DFT results

compound, space group, case, observed, theory, remark, result
trigonal MnPt2Pd9, P-3m1, -, -, SevenNet-l3i5 (machine-learned potential), without LO-TO splitting, highest phonon wavenumber at q = 0 (without LO–TO splitting) 205 cm⁻¹
ScAl4BN6, P3m1, -, -, PET-OMat-S (machine-learned potential), -, cell volume per atom 11 Å^3/atom
monoclinic GaAl2BN4, Pm, under 3 GPa, -, HSE06@PBE, -, computed smallest direct gap 4.617 eV
orthorhombic TiSiO4 (titanium orthosilicate), Cmmm, -, -, GGA-PBE, -, computed band-gap energy 1.0 eV
cubic CdAgZn2, Fm-3m, -, -, r²SCAN, -, N(E) within ~0.2 eV of EF 0.165 states/eV per atom; average Fermi velocity 16.79 10⁵ m/s
tetragonal Ti2Ni, I4/mcm, -, -, DFT-LDA, -, N(E) within ~0.2 eV of EF 1.436 states/eV per atom
tetragonal Pb3STe2, I4/mmm, -, -, MACE-MPA-0 (machine-learned potential), -, bulk elastic modulus 38 GPa
Eu5NiPb3, P63/mcm, -, -, PBE+U, -, magnetic moment 3.9 μB/atom
ScCd3C, Pm-3m, on the lattice of ScAg3C, -, LDA (VWN), doubtful, N(E) within ~0.2 eV of EF 0.373 states/eV per atom
AlN (aluminum nitride), -, -, volume = 10.43 Å³/atom (diffraction), GGA-PBEsol, -, cell volume per atom 10 Å^3/atom
rhombohedral TaNb2VN4, R3m, -, -, SCAN, -, N(E) within ~0.2 eV of EF 0.587 states/eV per atom
Cd5S2SeTe2, R3m, +1% biaxial strain in the (0001) plane, -, GGA-PBEsol, -, ε⊥ (normal to the (0001) plane) -0.838 %
NbS2 (niobium disulfide), -, two-dimensional crystal, -, GGA-PBE, -, work function Φ 6.2 eV
Li12Sc4SO11, Amm2, -, -, B3LYP, -, computed band-gap energy 1.4 eV
monoclinic Li2Nb4O11, C2/m, under 6 GPa, -, rev-vdW-DF2, doubtful, electron effective mass 1.16 m_0
PrAu2Cd, Fm-3m, "+2.25% biaxial strain in the (001) plane, other dimensions held", -, r²SCAN, "not the ground state; doubtful: the cells may be in different spin or electronic states, so their differences needn't come from the stated change", magnetic moment 0.6 μB/atom
GeBi2Sb2Te7, P3m1, +2.25% shear strain between [1-100] and [0001], -, rev-vdW-DF2, -, ΔE vs. the undeformed cell 1.680 meV atom⁻¹; stress in shear 0.753 GPa
monoclinic LiPbV2F9, C2/c, -, -, PBE+U, -, ΔEf -3.1 eV atom⁻¹
alpha-quartz germanium dioxide, -, -, -, LAK, -, electron effective mass 0.39 m_0
NiAs-type BaO, P63/mmc, -, "BaO (NaCl type, Fm-3m): smallest direct gap = 3.98 eV (single crystal, 2 K, direct gap at X point)", GW (G0W0 from PBEsol), -, computed smallest direct gap 3.747 eV
monoclinic GeSiAs2Cl2, C2, -, -, GLLB-SC, doubtful, mh* (harmonic average over directions) 0.761 m_0
cubic PbTiO3, Pm-3m, started as Pm-3m, "PbTiO3 (distorted CaTiO3 type, P4mm): formation enthalpy = -286.5 kcal/mol (298 K)", GGA-PBE, -, ΔEf -2.3 eV atom⁻¹
hexagonal SiO2 (silica), P6322, under 4 GPa, "SiO2 (rutile (stishovite), P42/mnm) at ambient pressure: highest zone-centre phonon = 967 cm⁻¹ (Raman scattering)", MACE-MPA-0 (machine-learned potential), without LO-TO splitting, highest phonon wavenumber at q = 0 (without LO–TO splitting) 1263 cm⁻¹
monoclinic Ba2LaTaO6, C2/m, -, -, RPBE, -, computed band-gap energy 3.7 eV